1. zinc-blende magnesium sulfide, +1.5% [111] uniaxial strain: DFT (r2SCAN) frequency of the lowest Γ-point optical mode (negative values denote imaginary frequencies) 331.9 cm-1
2. trigonal Ti8Al4CN3 (P-3m1, No. 164), -2% (0001) biaxial strain: CHGNet 0.3.0 (machine-learned potential) volume per atom 13.1 A^3/atom
3. Ge2ZrTiO6 (P4mm): DFT-LDA volume per atom 12.5 A^3/atom
4. rhombohedral TiTaC2 (R-3m, No. 166): DFT (PBEsol) D_calc 10.02 g/cm^3, average nearest-neighbor distance 2.182 Å, unit cell dimension a 3.098 Å, lattice parameter c 15.13 Å, mean distance between the tantalum site and the 6 closest atoms 2.201 Å
5. rhombohedral NiCu3 (R-3m, No. 166), +1% (0001) biaxial strain: DFT (PBE) (remark: doubtful) average in-plane stress (tensile positive) 2.971 GPa
6. lanarkite-type dilead molybdate: LAK electron band mass 1.11 mₑ
7. Hf3IrSi4 (Pm): PET-OMat-S (machine-learned potential) B0 158 GPa
8. cubic Ta3Ge (Pm-3m, No. 221): DFT (r2SCAN) volume per atom 17.1 A^3/atom
9. monoclinic InGaO3 (Cm, No. 8), +1% [010] uniaxial strain: DFT (PBE) (remark: doubtful: it includes the strain energy of another functional's geometry) E_strained − E_unstrained -2.241 meV per atom
10. CdZn2In2O6 (R3m), -1.6% biaxial strain in the (11-20) plane: DFT (PBEsol) volume per atom 13.3 A^3/atom
11. Na5Cl4Br (R-3m): DFT (PBE) computed minimum direct energy gap 4.309 eV
12. orthorhombic copper germanium selenide, under biaxial strain of +1% in the (001) plane, other dimensions fixed: WC density of states N(E) averaged over approximately EF ± 0.2 eV 0.165 states/eV per atom
13. monoclinic YInSc5N7 (Cm, No. 8), +1% (001) biaxial strain: DFT (PBEsol) computed minimum direct energy gap 1.032 eV
14. orthorhombic hafnium silicate (Pmmm, No. 47), 5 GPa: mBJ computed minimum direct energy gap 3.617 eV
15. wurtzite silicon carbide, initialized in the wurtzite phase: DFT-LDA volume per atom 10.1 A^3/atom [measured: volume = 10.34 Å³/atom (diffraction)]
16. rhombohedral HfZrTiTe6 (R3, No. 146): DFT-LDA volume per atom 27.1 A^3/atom
17. orthorhombic Ag3NbSe4 (Ima2, No. 46): revPBE (remark: doubtful: it includes the strain energy of another functional's geometry) ΔE vs. P-43m order 218.9 meV per atom
18. monoclinic Sn5SbAs6 (Cm, No. 8), +1% (100) biaxial strain: DFT (PBE) largest Sb–ligand distance in the first coordination shell 2.789 Å, strain perpendicular to the (100) plane -0.918 %
19. CaCl2 (P42/mnm), at 1.5 GPa: B3LYP computed minimum direct energy gap 7.225 eV [measured: CaCl2 (Pnnm) at ambient pressure: band gap = 10.5 eV (single crystal, XPS and quantum yield)]
20. monoclinic Ge2N2O (Cc, No. 9), +0.5% [010] uniaxial strain: WC electron band mass 0.33 mₑ
21. hexagonal BaYSiH (P-6m2, No. 187): MS2 (remark: doubtful) density of states N(E) averaged over approximately EF ± 0.2 eV 0.051 states/eV per atom
22. orthorhombic VW (Cmmm, No. 65), -1% (001) biaxial strain: MACE-MPA-0 (machine-learned potential) E_strained − E_unstrained 4.350 meV per atom, average in-plane stress (tensile positive) -4.748 GPa
23. monoclinic Mg2CdZnO4 (C2/m, No. 12): HSE06@PBE computed energy gap 3.48 eV
24. tetragonal CoGa2 (P4/mmm, No. 123): DFT (PBE) frequency of the lowest Γ-point optical mode (negative values denote imaginary frequencies) 108.4 cm-1